PBEsol gives MnFeCoSn (space group F-43m) (-1.5% uniaxial strain along [110]) a cell volume per atom of 12.6 Å³ per atom.

PBE predicts that rocksalt AlAs (space group Fm-3m) has a cell volume per atom of 18.7 Å³ per atom. Experimentally, AlAs (F-43m) has a volume of 22.67 Å³/atom (diffraction).